Within GGA-PBEsol, RbKTe3 in Cmc21 is found to have a directionally averaged hole effective mass (harmonic mean) of 0.477 m₀.

Within GGA-PBE, dyscrasite (Ag$_3$Sb) in Pmm2 (+1% (001) biaxial strain, out-of-plane dimension fixed) is found to have an electronic DOS in a window of about ±0.2 eV centered on the Fermi energy of 0.281 states/eV per atom.

Within Tersoff (force field), ordered Ge$_{0.75}$Si$_{0.25}$ in C2/m ((100) plane strained biaxially by +0.8%) is found to have a V/N of 22 Å³/atom.

ordered Ge$_{1.5}$Si$_{1.5}$N$_4$ in R3 (uniaxially strained by -0.5% along [0001]) was studied in PET-OMAD-S (machine-learned potential), where its V/N equals 10 Å³/atom.

Experimentally, CeCuSn (P63mc) has a = 4.583, c = 7.865 Å (polycrystal, powder X-ray diffraction). Within GGA-PBEsol, CeCuSn in P6$_3$mc is found to have a mass density of 8.122 g/cm³, a mean nearest-neighbour (NN) spacing of 2.785 Å, an a-axis length of 4.566 Å, a cell parameter along the c axis of 7.302 Å and an average of the 7 shortest interatomic distances from the Cu site of 2.874 Å.

zinc blende Si$_{0.5}$Ge$_{0.5}$ in F$\bar{4}$3m was studied in WC+SOC, where its computed E$_g$^dir equals 1.579 eV.

Within GGA-PBE, RuCoNi2Al4 in Pmmm is found to have an electronic DOS in a window of about ±0.2 eV centered on the Fermi energy of 0.365 states/eV per atom, a spin polarization near the Fermi level of 5.86 % and a maximum local spin moment of 0.207 μB.

SrAgNiAs$_2$ in I$\bar{4}$m2 ((001) plane strained biaxially by +2%) was studied in MACE-MPA-0 (machine-learned potential), where its V/N equals 21 Å³/atom.

ordered Sr$_{0.5}$Ca$_{0.5}$O in R$\bar{3}$m was studied in DFT-LDA, where its mass density equals 4.504 g/cm³, its mean nearest-neighbour (NN) spacing equals 2.427 Å, its a-axis length equals 3.462 Å, its cell parameter along the c axis equals 17.02 Å and its average of the 6 shortest interatomic distances from the O site equals 2.452 Å.

ordered Mg$_{0.75}$Zn$_{0.25}$O in R$\bar{3}$m (uniaxially strained by +0.5% along [0001]) was studied in GGA-PBE, where its computed E$_g$^dir equals 3.128 eV.

Within PET-OMat-S (machine-learned potential), fcc nickel (uniaxially strained by -1.5% along [110]) is found to have an energy difference ΔE with respect to the unstrained lattice of 2.095 meV per atom and a σ (uniaxial, tension positive) of -4.284 GPa.

Within HSE, tetragonal zirconium oxysulfide in P4/nmm (+2% (001) biaxial strain, out-of-plane dimension fixed) is found to have a computed E$_g$^dir of 1.794 eV.

TaMo in Cmmm was studied in r2SCAN+D3(BJ)+SOC, where its V/N equals 16 Å³/atom.

Within DFT-LDA, MgCd$_2$SSe$_2$ in Imm2 ((001) plane strained biaxially by -2.4%) (remark: doubtful) is found to have a lowest Γ-point phonon frequency excluding acoustic modes (imaginary reported as negative) of 39.85 cm^-1.

Within r²SCAN, ordered ZnS$_{0.625}$Se$_{0.375}$ in P3m1 is found to have a computed E$_g$^dir of 2.037 eV.

Within GGA-PBE, ordered Ta$_{0.5}$Nb$_{0.5}$C in Cm (uniaxially strained by -3% along [100]) is found to have a V/N of 11 Å³/atom.

ordered Ge$_{0.5}$Si$_{0.5}$S$_2$ in I$\bar{4}$ was studied in SevenNet-l3i5 (machine-learned potential), where its lowest Γ-point phonon frequency excluding acoustic modes (imaginary reported as negative) equals 89.33 cm^-1.

When unstrained SiO2 (P3221) is measured, the volume is 12.56 Å³/atom (diffraction). Within GGA-PBEsol, quartz (silica) in P3$_2$21 (uniaxially strained by +1% along [0001]) is found to have a V/N of 13 Å³/atom.

Within DFT-LDA, ordered MoS$_{1.5}$Te$_{0.5}$ in P3m1 (uniaxially strained by +0.5% along [11$\bar{2}$0]) is found to have an energy difference ΔE with respect to the unstrained lattice of 0.293 meV per atom and a σ (uniaxial, tension positive) of 1.001 GPa.

Within r²SCAN, CaCO$_3$ (calcium carbonate) in Pnma ((010) plane strained biaxially by +1%) is found to have a computed E$_g$^dir of 5.326 eV.

ordered Mg$_{0.4}$Hg$_{0.6}$O in Imm2 was studied in GGA-PBEsol, where its V/N equals 15 Å³/atom.

Measurements on GeSb2Te4 (stable, layered, R-3m) find a density of 6.467 g/cm³ (calculated from lattice parameters). GeSb$_2$Te$_4$ (GST124) in I$\bar{4}$m2 was studied in GGA-PBEsol, where its a-axis length equals 6.016 Å, its cell parameter along the c axis equals 11.88 Å, its mass density equals 6.382 g/cm³ and its mean nearest-neighbour (NN) spacing equals 2.969 Å.

Within r²SCAN, a sheet of ordered MoTe$_{1.5}$S$_{0.5}$ (isotropic in-plane strain of +4.8%) is found to have a mean nearest-neighbour (NN) spacing of 2.602 Å, a distance between the outermost atomic planes of 3.622 Å, a minimum first-shell distance around S of 2.435 Å and a maximum first-shell S–neighbour separation r$_{max}$ of 2.480 Å.

Within r²SCAN, Pb$_3$Ge$_5$ in Pm is found to have a computed energy gap of 0.0 eV.

Cd5HgS3Se3 in P3m1 was studied in Stillinger-Weber (force field) (remark: without LO-TO splitting), where its highest phonon wavenumber at q = 0 (without LO–TO splitting) equals 370 cm^-1.

LaCo$_2$Bi$_2$O$_7$ in Cmc2$_1$ was studied in r²SCAN, where its maximum local spin moment equals 2.840 μB.

Within GGA-PBE, TiNbRu$_2$ in P4/mmm is found to have an electronic DOS in a window of about ±0.2 eV centered on the Fermi energy of 0.817 states/eV per atom and a Fermi velocity averaged over the Fermi surface of 3.355 10⁵ m/s.

Sc$_2$YN$_3$ in Immm was studied in r²SCAN, where its directionally averaged hole effective mass (harmonic mean) equals 0.366 m₀.

In the lab, unstrained PdCrO2 (delafossite, R-3m) shows an ordered moment of 2.2 μB (single crystal, for Cr, 2 K, single-crystal neutron diffraction). Within GGA-PBE, PdCrO$_2$ in C2/m (uniaxial [010] strain of +3%, laterally clamped) is found to have a maximum local spin moment of 2.659 μB, an energy difference ΔE with respect to the unstrained lattice of 7.590 meV per atom and a σ (uniaxial, tension positive) of 7.301 GPa.

Experiment gives Si (Fd-3m) at ambient pressure a volume of 20.02 Å³/atom (diffraction). Within EDIP (force field), R8 silicon (at p = 7.5 GPa) is found to have a V/N of 17 Å³/atom.

Rb$_2$PtI$_6$ (rubidium hexaiodoplatinate) in Fm$\bar{3}$m ((001) plane strained biaxially by -1.5%) was studied in GGA-PBEsol (remark: doubtful: the smearing may have much effect on the result), where its lowest Γ-point phonon frequency excluding acoustic modes (imaginary reported as negative) equals -27.48 cm^-1.

ScIn$_2$GaN$_4$ in P3m1 ((0001) plane strained biaxially by +2.4%) was studied in GW (G0W0@PBEsol), where its computed E$_g$^dir equals 1.299 eV.